First-principles data

[DFT (r2SCAN)] tetragonal Fe1 La2 Ni1 Si2 (P4/nmm, tetragonal): density = 6.08 g/cm³, energy above competing phases = 59 meV/atom, cohesive energy = 5.02 eV/atom, states at Fermi level = 0.81 per eV per atom
[DFT (r2SCAN)] (10-10) hexagonal Ni2 Sb1 Te1 surface (P-6m2, hexagonal), without spin polarization: surface energy = 0.63 J/m2
[DFT (r2SCAN)] monoclinic ordered CoSn0.5Ge0.5 (P21/c, monoclinic): volume = 14.6 Å³/atom
[DFT (r2SCAN)] tetragonal Cu2 Rh1 Sc1 (P4mm, tetragonal): magnetic moment = 0.00 μB/atom
[r2SCAN+rVV10] monoclinic F1 O4 Sr2 V1 (P21/c, monoclinic): magnetic moment = 0.00 μB/atom
[r2SCAN+rVV10] hexagonal Nb3 Te4 (P63/m, hexagonal): bulk modulus = 66 GPa [experiment: bulk modulus 70 GPa (synchrotron powder X-ray diffraction in a diamond anvil cell)]
[DFT (r2SCAN)] CaMnBi2 (P4/nmm): largest atomic moment = 4.26 μB, magnetisation = 0.00 T, size of the spin polarisation at Fermi level = 0.00 %, lead of parallel spins over the best other order = -258 meV per magnetic atom [experiment: ordered moment 3.73 μB (for Mn, at 10 K, by neutron diffraction, on a powder)]
[r2SCAN+rVV10] TcClF3 (P-421m): theoretical least direct gap = 1.64 eV
[r2SCAN+U] Ni2TiSiO6 (P21/c) (remark: the magnetic order is undecided): largest atomic moment = 1.72 μB, magnetisation = 0.22 T, lead of parallel spins over the best other order = -3 meV per magnetic atom
[DFT (r2SCAN)] orthorhombic As1 Ge1 Ni4 (Pnma, orthorhombic): bulk modulus = 163 GPa
[DFT (r2SCAN)] Ni3S4 (Fd-3m): bulk modulus = 102 GPa
[r2SCAN+rVV10] tetragonal Cu5 In1 Se4 (P-4, tetragonal): density = 6.78 g/cm³, energy above competing phases = 85 meV/atom, cohesive energy = 3.63 eV/atom, states at Fermi level = 0.03 per eV per atom
[DFT (r2SCAN)] orthorhombic Ge1 O6 Y2 Zn1 (Pna21, orthorhombic): density = 5.36 g/cm³, energy above competing phases = 53 meV/atom, cohesive energy = 5.88 eV/atom
[DFT (r2SCAN)] orthorhombic N4 Sc2 W1 (Imma, orthorhombic): formation energy = -1.43 eV/atom
[r2SCAN+rVV10] CoAlCrBSe6 (P-3) (remark: the magnetic order is undecided): largest atomic moment = 2.98 μB, magnetisation = 0.17 T, size of the spin polarisation at Fermi level = 20 %, lead of parallel spins over the best other order = 0.0 meV per magnetic atom
[DFT (r2SCAN)] tetragonal Ni1 Sb1 V1 (I4/mmm, tetragonal): theoretical band gap = 0.00 eV